Computed values

Mo5 W1 [P4/mmm] (in the Ta5W lattice) was studied in HSE06, where its theoretical band gap equals 0.0 eV.
Mn1 Se1 Te1 [P3m1] was studied in r2SCAN+rVV10, where its density of states within about 0.2 eV of the Fermi level equals 0.357 states/eV per atom, its mean Fermi velocity equals 5.230 10⁵ m/s, its spin polarisation near the Fermi level equals 63.34 % and its largest spin moment on one atom equals 3.600 μB.
Within HSE06, Bi2 Pt1 Zr6 [P-62m] is found to have an elastic Debye temperature of 306.7 K.
Au1 Pd4 [C2/m] was studied in LDA, where its density of states within about 0.2 eV of the Fermi level equals 1.669 states/eV per atom.
Within PBEsol, K2CdO2 [I4/mmm] is found to have a static permittivity of 7.
Within rev-vdW-DF2, 2H-cadmium iodide [P-3m1] is found to have a volume of 36 Å³ per atom. As measured, CdI2 (P3m1) has a volume of 35.47 Å³/atom (diffraction).
Within CHGNet 0.3.0 (machine-learned potential), ordered Rb0.5Cs0.25K0.25AgS [C2/m] (+1% (100) biaxial strain) is found to have a volume of 29 Å³ per atom.
Within PBEsol, Ba1 F4 Ge1 [Amm2] (remark: without LO-TO splitting) is found to have a top optical phonon of 385 cm⁻¹.
Within HSE06, C1 Hf1 Mo3 N3 [P4mm] is found to have a theoretical band gap of 0.0 eV.
Bi2 Pd1 Pt1 Sr2 [Pc] was studied in HSE06 (remark: without LO-TO splitting), where its top optical phonon equals 168 cm⁻¹.
Within HSE06, Cs1 Cu1 S1 [Cmcm] (uniaxially strained by +2.4% along [010]) is found to have a theoretical band gap of 2.7 eV.
Hf1 Se2 Ta1 Te2 [P2/m] was studied in rVV10, where its lowest optical phonon at the zone centre (negative if imaginary) equals 67.00 cm⁻¹.
Au1 Bi1 Ca2 [Fm-3m] (-2.25% (001) biaxial strain, out-of-plane dimension fixed) was studied in HSE06, where its energy relative to the unstrained cell equals 10.37 meV/atom and its mean in-plane stress, positive in tension equals -2.809 GPa.
Ga3 Mg3 O14 Si2 Ta1 [P321] was studied in HSE06, where its theoretical smallest direct gap equals 5.600 eV.
Within LDA, KAgC2N2 [C2/m] (remark: doubtful: it relaxed to a cell whose proportions differ from the given one's by over 8%) is found to have a volume of 20 Å³ per atom. Measurements on KAgC2N2 (P-31c) find a volume of 23.02 Å³/atom (diffraction).
Cl4 Cs1 K1 Pd1 [Pmmm] (-3% (001) biaxial strain) was studied in PBEsol, where its lowest optical phonon at the zone centre (negative if imaginary) equals 56.42 cm⁻¹, its mean electronic relative permittivity equals 2.856 and its long-wavelength refractive index (mean over directions) equals 1.690.
Within rVV10, Cl6 Li1 Mn1 [C2/m] is found to have a density of 2.576 g/cm³, a mean distance to the nearest neighbour of 2.302 Å, a lattice constant a of 5.961 Å, a lattice constant b of 10.45 Å, a lattice constant c of 6.117 Å and a β of the conventional cell of 111.7 °.
Within HSE06+D3, tellurium disulfide [R-3m] (uniaxial [11-20] strain of +3.6%, laterally clamped) is found to have a mean distance to the nearest neighbour of 2.658 Å, a shortest distance from S to its first shell of neighbours of 2.658 Å and a longest distance from S to its first shell of neighbours of 2.675 Å.
Within HSE06, rubidium tetrafluoromanganate(II) [I4/mmm] (remark: not the ground state) is found to have a lowest optical phonon at the zone centre (negative if imaginary) of 68.13 cm⁻¹.
SrCaNBr [P-3m1] was studied in HSE06, where its theoretical band gap equals 3.2 eV.
Ga2Al2As3Sb [Cmm2] was studied in PBEsol+D3(BJ), where its hole mass (harmonic mean over directions) equals 0.115 m_e.
La2 S3 Se2 Te1 Tl3 Y1 [P1] was studied in rev-vdW-DF2, where its energy of formation equals -1.5 eV per atom.
Within HISS+SOC, Cu1 Sn1 Y1 [P4/nmm] is found to have a density of states within about 0.2 eV of the Fermi level of 0.202 states/eV per atom.
As1 P1 S8 Sc2 [P1] was studied in r2SCAN+D3(BJ), where its hole mass (harmonic mean over directions) equals 1.414 m_e, its highest zone-centre vibration of the computed cell equals 597.3 cm⁻¹ and its energy of mixing from ScPS4 and ScAsS4 in the P-1 structure equals 2.368 meV/atom.